alpha-rhombohedral B, +2.25% uniaxial strain parallel to [11-20] by MACE-MPA-0 (machine-learned potential) => energy relative to the unstrained structure 2.640 meV per atom, uniaxial normal stress (compression negative) 5.020 GPa
CdHg2ZnS4 in Cm by MACE-MPA-0 (machine-learned potential) => V/N 25.0 A^3/atom
InAuSn in I4/mmm by HSE06 (remark: without LO-TO splitting) => maximum zone-center phonon frequency (no LO-TO splitting) 151 cm⁻¹
cubic Cs<sub>2</sub>NaAlF<sub>6</sub> in Fm-3m, (001) biaxial strain, ε = -1% by DD-r²SCANH => calculated lowest direct band-gap energy E<sub>dir</sub> 12.59 eV
Y<sub>2</sub>SnTe<sub>4</sub> in C2/m by DD-RSH-CAM => calculated VBM–CBM gap 0.92 eV
SrNiSi in P4/nmm by PBEsol => electronic density of states near the Fermi level (within about 0.2 eV) 0.603 states/eV per atom, Hill-averaged shear modulus G<sub>H</sub> 22.20 GPa, Young's modulus (Voigt–Reuss–Hill average) 53.37 GPa, C11 101.4 GPa, C12 1.87 GPa, C13 19.45 GPa
zincblende ZnS by TASK => calculated VBM–CBM gap 3.82 eV; vs experimental value: band gap = 3.6 eV (sphalerite, at Γ)
CdHgSTe in Pmm2 by r²SCAN+SOC => formation enthalpy -0.46 eV per atom
AgHg2GaS4 in I-42m by PET-OMat-S (machine-learned potential) (remark: without LO-TO splitting) => maximum zone-center phonon frequency (no LO-TO splitting) 309 cm⁻¹
Ta<sub>2</sub>Al in P6<sub>3</sub>/mmc by PET-OMat-S (machine-learned potential) (remark: without LO-TO splitting) => maximum zone-center phonon frequency (no LO-TO splitting) 328 cm⁻¹
Rb3TaTeSePo2 in Cm by WC => formation enthalpy -0.77 eV per atom
Ag<sub>2</sub>Al<sub>2</sub>Se<sub>3</sub>Te in C2 by DD-r²SCANH => calculated lowest direct band-gap energy E<sub>dir</sub> 2.552 eV
CaF<sub>2</sub> in P4<sub>2</sub>/mnm by PBEsol (remark: without LO-TO splitting) => maximum zone-center phonon frequency (no LO-TO splitting) 428 cm⁻¹; vs experimental value: CaF2 (fluorite, Fm-3m): highest zone-centre phonon = 320 cm⁻¹ (Raman spectroscopy)
Sc<sub>2</sub>Hf<sub>2</sub>O<sub>5</sub>Se<sub>2</sub> in I4/mmm by PBEsol => elastic Debye temperature θ<sub>D</sub> 371.7 K
Y<sub>2</sub>Se<sub>3</sub> in C2/m, (001) biaxial strain, ε = -3% by PET-OMat-S (machine-learned potential) (remark: without LO-TO splitting) => maximum zone-center phonon frequency (no LO-TO splitting) 226 cm⁻¹
orthorhombic SnSe in Pnma, [010], [100] shear strain component = +6.75% by optB88-vdW (remark: doubtful: the k-points may have missed a band edge, or a crossing of bands) => calculated VBM–CBM gap 0.75 eV; vs experimental value: unstrained SnSe (Pnma): band gap = 0.9 eV (approximate)
Li<sub>7</sub>O<sub>2</sub>Cl<sub>3</sub> in I4/mmm, pressurized to 1.5 GPa by r2SCAN => V/N 12.1 A^3/atom
BaAuSn in P63/mmc, -0.75% biaxial strain in the (11-20) plane by TASK => electronic density of states near the Fermi level (within about 0.2 eV) 0.933 states/eV per atom
LiMgRhH<sub>6</sub> in F-43m by r2SCAN => V/N 7.9 A^3/atom
Sn<sub>2</sub>ZnO<sub>3</sub> in C2/m by vdW-DF-cx (remark: doubtful: it includes the strain energy of another functional's geometry) => formation enthalpy -1.17 eV per atom
MgCN<sub>2</sub> in Pnma, pressurized to 3 GPa by PBEsol (remark: without LO-TO splitting) => maximum zone-center phonon frequency (no LO-TO splitting) 2165 cm⁻¹
Pb4Cd2S3Se3 in C2/m by PBEsol => formation enthalpy -0.52 eV per atom
ordered Ti<sub>3</sub>In<sub>0.5</sub>Ga<sub>0.5</sub> in P-6m2 by MACE-MPA-0 (machine-learned potential) (remark: without LO-TO splitting) => maximum zone-center phonon frequency (no LO-TO splitting) 208 cm⁻¹
scheelite CaWO<sub>4</sub>, +3% uniaxial strain parallel to [001] by HSE06 => average lateral strain -0.633 %